1. Ag1 Au4 (space group #139): r2SCAN+D4+SOC computed band gap 0.00 eV
2. Cd3ZnS3Te (space group P3m1): HISS computed band gap 0.98 eV
3. MoVFeAl (space group P4mm): mBEEF (remark: doubtful) computed band gap 0.00 eV
4. Pd5 Ti3 (space group #123), -1.6% (110) biaxial strain: HSE06 computed band gap 0.00 eV
5. Al5 As1 In1 Sb5 (space group #156), +3% (11-20) biaxial strain: GLLB-SC computed band gap 0.58 eV
6. ordered Mg₀.₅Zn₀.₅S (space group #122), uniaxial strain ε = +3% along [110]: MS1 computed band gap 3.35 eV
7. KNaLi2Se2 (space group P4mm): r2SCAN+D3(BJ) computed band gap 2.99 eV
8. Cd4 Hg1 S4 Te1 (space group #119): HSE06 computed band gap 1.09 eV
9. Ac1 Hg1 I1 O6 (space group #149), +1% (10-10) biaxial strain: HSE06 computed band gap 3.06 eV
10. Be1 S2 Se1 Zn2 (space group #156): HSE06 computed band gap 3.16 eV
11. Mg3N2 (space group R-3c): LDA computed band gap 1.35 eV [experimental value: Mg3N2 (Ia-3): band gap 2.8 eV]
12. B2 Fe1 In1 O6 (space group #148), uniaxial strain ε = +1% along [11-20]: TASK (remark: not the ground state) computed band gap 2.15 eV
13. ordered W₀.₅Mo₀.₅Te₂ (space group #160): HSE06 computed band gap 1.29 eV
14. Ga1 Mg1 Se2 Te2 Tl1 (space group #5): r2SCANh computed band gap 1.30 eV
15. O2 Si1 (space group #182), [11-20]–[1-100] shear strain: +3.38%: QSGW computed band gap 10.23 eV [experimental value: unstrained O2 Si1 (phase not stated): band gap 9.0 eV (300 K)]
16. Cu1 Rh2 Ru1 Sc8 (space group #139): r²SCAN computed band gap 0.00 eV